Formula, Symmetry, Method, Elastic stiffness c44 [GPa], Hill-averaged Poisson ratio, Polycrystalline P-wave velocity [km/s], S-wave velocity of the polycrystalline material [km/s], Debye temperature from elastic constants [K], measured
Y2RuCo, Fm-3m, r2SCAN, 44.10, 0.292, 4.919, 2.666, 331.8, -
Ta4GeSi, P4/mcc, PET-OMat-S (machine-learned potential), 117.4, 0.278, 5.016, 2.782, 361.7, -
CaY2Au3, P4/mmm, PET-OMat-S (machine-learned potential), 24.16, 0.332, 3.190, 1.599, 185.5, -
geikielite (MgTiO3), R-3, PET-MAD-S 1.6+D3(BJ) (machine-learned potential), 87.63, 0.270, 8.707, 4.891, 749.5, "longitudinal speed of sound 8.38 km/s (ilmenite structure, polycrystal), transverse speed of sound 4.49 km/s (ilmenite structure, polycrystal), Debye temperature 687 K (from elastic constants, from the density and sound velocities measured by Liebermann)"